{"compound": "FeIr4", "space_group": "C2/m", "method": "PBEsol+SOC", "total magnetic moment per atom [μ_B/atom]": 0.00}
{"compound": "La2Rh4FeAs3", "space_group": "P-4m2", "method": "PBEsol", "total magnetic moment per atom [μ_B/atom]": 0.30}
{"compound": "ScTi2CrO6", "space_group": "R3", "method": "r²SCAN", "remark": "doubtful", "total magnetic moment per atom [μ_B/atom]": 0.10}
{"compound": "1T-VTe2", "space_group": "P-3m1", "method": "TM", "total magnetic moment per atom [μ_B/atom]": 0.37}
{"compound": "AgTlMnTe2", "space_group": "F222", "system": "at a pressure of 1 GPa", "method": "PBEsol", "total magnetic moment per atom [μ_B/atom]": 0.00}
{"compound": "MnIn2S2Se2", "space_group": "C2", "system": "120° spin spiral", "method": "HSE06", "total magnetic moment per atom [μ_B/atom]": 0.00}
{"compound": "Fe3Ir2PdNi6", "space_group": "Pmm2", "method": "N12", "total magnetic moment per atom [μ_B/atom]": 1.03}
{"compound": "Li2CrBr4", "space_group": "C2/m", "system": "+1.6% biaxial strain in the (010) plane, other dimensions held", "method": "vdW-DF-C09", "total magnetic moment per atom [μ_B/atom]": 0.00}
{"compound": "MnPdPtO6", "space_group": "P-31c", "system": "spins ferromagnetic", "method": "PBEsol+SOC", "total magnetic moment per atom [μ_B/atom]": 0.33}
{"compound": "NaMn3O6", "space_group": "C2/m", "method": "PBEsol", "total magnetic moment per atom [μ_B/atom]": 0.80}
{"compound": "LaIrSbO6", "space_group": "P312", "system": "on the lattice of LaTaSbO6", "method": "TM", "total magnetic moment per atom [μ_B/atom]": 0.11}
{"compound": "TiNiSi-type MnCoSi", "system": "biaxial ε_∥ = +1%, (001) plane", "method": "PBEsol", "total magnetic moment per atom [μ_B/atom]": 1.10}
{"compound": "CoCrRhSe4", "space_group": "Cm", "system": "↑↑ spin arrangement", "method": "LDA (VWN)", "total magnetic moment per atom [μ_B/atom]": 0.33}
{"compound": "SrFeAlSe4", "space_group": "P4/nbm", "method": "HSE06", "total magnetic moment per atom [μ_B/atom]": 0.71}
{"compound": "CeCuHf2N4", "space_group": "Cmcm", "method": "PBEsol", "total magnetic moment per atom [μ_B/atom]": 0.05}
{"compound": "Mn3Pt", "space_group": "Pm-3m", "system": "↑↑ spin arrangement", "method": "PBEsol", "remark": "doubtful", "total magnetic moment per atom [μ_B/atom]": 0.37}
{"compound": "VHf2SeS5", "space_group": "Cm", "system": "at a pressure of 1 GPa", "method": "rVV10", "total magnetic moment per atom [μ_B/atom]": 0.11}
{"compound": "L10 NiFe", "space_group": "P4/mmm", "system": "+2.25% shear strain between [001] and [110]", "method": "HSE12s", "total magnetic moment per atom [μ_B/atom]": 1.99, "observed": "unstrained Fe0.5Ni0.5 (alloy, Fm-3m): saturation moment per atom = 1.65 μB (magnetisation)"}
{"compound": "HfZrVTe6", "space_group": "R3", "method": "vdW-DF", "total magnetic moment per atom [μ_B/atom]": 0.18}
{"compound": "Sr2FeNbO6", "space_group": "C2/m", "system": "+2.4% axial strain in the [010] direction", "method": "LDA", "remark": "not the ground state", "total magnetic moment per atom [μ_B/atom]": 0.43}
{"compound": "VMn2Ge", "space_group": "P4/mmm", "method": "PBEsol", "total magnetic moment per atom [μ_B/atom]": 0.24}
{"compound": "Sr2CoReO6", "space_group": "I4/m", "method": "r²SCAN", "remark": "doubtful", "total magnetic moment per atom [μ_B/atom]": 0.20}
{"compound": "Co3Ni3Cu2", "space_group": "Pmn21", "method": "PBEsol", "total magnetic moment per atom [μ_B/atom]": 0.82}
{"compound": "MnPdSb4", "space_group": "P2/m", "system": "spins up-down-up-down", "method": "WC", "total magnetic moment per atom [μ_B/atom]": 0.00}
{"compound": "Hf6MoCo5", "space_group": "Immm", "method": "PBEsol", "total magnetic moment per atom [μ_B/atom]": 0.14}
{"compound": "ScCr2Ge2", "space_group": "I4/mmm", "system": "biaxial ε_∥ = -1%, (001) plane", "method": "SOGGA", "total magnetic moment per atom [μ_B/atom]": 0.00}
{"compound": "La4MoSbSe2", "space_group": "P2/m", "method": "AM05", "total magnetic moment per atom [μ_B/atom]": 0.12}
{"compound": "Mn6Si3Ge", "space_group": "R3m", "system": "at 12 GPa", "method": "SOGGA", "total magnetic moment per atom [μ_B/atom]": 0.57}
{"compound": "Y2Co4Si3P", "space_group": "P4mm", "system": "spins antiparallel between neighbouring (001) planes", "method": "PBEsol", "total magnetic moment per atom [μ_B/atom]": 0.07}
{"compound": "cubic LaFeO3", "method": "optB88-vdW+U+SOC", "total magnetic moment per atom [μ_B/atom]": 1.00, "observed": "LaFeO3 (orthorhombic perovskite, Pnma): saturation moment per atom = 0.0088 μB (single crystal, in a saturating field, weak ferromagnetic moment of canted antiferromagnet, bulk)"}
{"compound": "CaCrF6", "space_group": "R-3", "method": "BEEF-vdW", "total magnetic moment per atom [μ_B/atom]": 0.25}
{"compound": "LaCrO3", "space_group": "Imma", "method": "HSE06", "total magnetic moment per atom [μ_B/atom]": 0.00}